DFT results

crystal; space group; system; method; remark; result; lab value
Al5P3Se3; Pmm2; -; PET-MAD-S 1.6 (machine-learned potential); -; formation energy from the elements -0.9 eV atom⁻¹; -
ferroelectric orthorhombic zirconium oxide; -; -; HSE06; -; calculated energy band gap 5.5 eV; ZrO2 (P21/c): band gap 5.5 eV
SrAlF6; Fm-3m; -; HSE06; -; Poisson's ratio (Hill) 0.406; -
MgZnTh₂N₄; Pmm2; -; PBEsol; without LO-TO splitting; ω_max(Γ) 576 cm-1; -
Sc3Pd2Ag; P4/mmm; -; PBEsol+DMFT; -; calculated energy band gap 0.0 eV; -
VTiCN; P4/nmm; -; r2SCAN; -; N(E) within ~0.2 eV of EF 0.502 states/eV per atom; -
HfNbN₂; P6̄m2; 1:1 superlattice; rVV10; -; N(E) within ~0.4 eV of EF 0.375 states/eV per atom; -
BaRhAl₆; P4/mmm; -; SOGGA; -; volume 20 Å^3/atom; -
silver aluminium oxide; P6₃/mmc; -; PET-OMat-S (machine-learned potential); -; "average κL at room temperature 33.68 W/m·K; lattice thermal conductivity κ⊥ (normal to c) at room temperature 35.45 W/m·K; c-axis lattice thermal conductivity at room temperature 30.15 W/m·K; mean phonon thermal conductivity κph at room temperature, excluding phonon-isotope scattering 34.15 W/m·K"; -
WMoTiC₃; P6̄; -; HISS; without LO-TO splitting; ω_max(Γ) 697 cm-1; -
Cu₂MoBr₆; R3̄; -; PBEsol; doubtful: it includes the strain energy of another functional's geometry; formation energy from the elements -0.5 eV atom⁻¹; -
Pb₃SnSTe₃; R3m; +2% [0001] uniaxial strain, lateral dimensions fixed; AM05; -; "E_strain 2.382 meV per atom; σ (uniaxial, tension positive) 1.142 GPa"; -
lithium niobite (LiNbO₂); -; under biaxial strain of -1% in the (101̄0) plane; r2SCAN; -; volume 9 Å^3/atom; unstrained LiNbO2 (P63/mmc): volume 9.66 Å³/atom (diffraction)
BaCdOPo; P63mc; +0.75% biaxial strain in the (10-10) plane; r2SCAN; -; lowest Γ-point phonon frequency excluding acoustic modes (imaginary reported as negative) 28.44 cm-1; -
Ru₃Pd₃Ge₂Si; Amm2; -; MACE-MPA-0 (machine-learned potential); doubtful: it relaxed to a cell whose proportions differ from the given one's by over 8%; bulk modulus 169 GPa; -
CdB₂GeO₆; R3̄; -; SevenNet-0 (machine-learned potential); -; "VRH shear modulus G 60.60 GPa; Young's modulus E in the Hill approximation 158.1 GPa; second-order elastic constant C11 304.9 GPa; second-order elastic constant C12 113.9 GPa; second-order elastic constant C13 77.89 GPa; second-order elastic constant C33 151.4 GPa"; -
CdAl₂SeTe₃; P1; -; SG4; -; bulk modulus 30 GPa; -
TaB₂F₈; C2/m; -; r2SCAN+rVV10; -; formation energy from the elements -2.5 eV atom⁻¹; -
hcp Sr; P63/mmc; -; PET-OMAD-S (machine-learned potential); -; "VRH shear modulus G 6.19 GPa; Young's modulus E in the Hill approximation 15.79 GPa; second-order elastic constant C11 20.05 GPa; second-order elastic constant C12 10.87 GPa; second-order elastic constant C13 4.10 GPa; second-order elastic constant C33 27.31 GPa"; "Sr (fcc, Fm-3m): Young's modulus 16 GPa; Sr (α (A1), Fm-3m): shear modulus 6.03 GPa (298 K)"
Ca₃SeC₃; P6̄m2; -; SG4; -; bulk modulus 63 GPa; -
K2PdBr4; I4/mmm; -; SCAN; -; calculated energy band gap 1.6 eV; K2PdBr4 (P4/mmm): optical gap 1.82 eV (single crystal, 8 K, optical absorption)
Pb₂Sn₄Te₃Se₃; C2/m; -; r2SCAN; -; "theoretical density 6.823 g/cm³; nearest-neighbor distance averaged over all atoms 3.029 Å; length of lattice vector a 7.620 Å; lattice parameter b 13.37 Å; unit cell dimension c 7.656 Å; β angle of the conventional unit cell 109.7 °"; -
Sn3STe2; Cm; -; BEEF-vdW; -; formation energy from the elements -0.4 eV atom⁻¹; -
BaCo₂Ge₂; I4/mmm; in the CaCo₂Ge₂ lattice; PBEsol+SOC; -; N(E) within ~0.2 eV of EF 0.588 states/eV per atom; -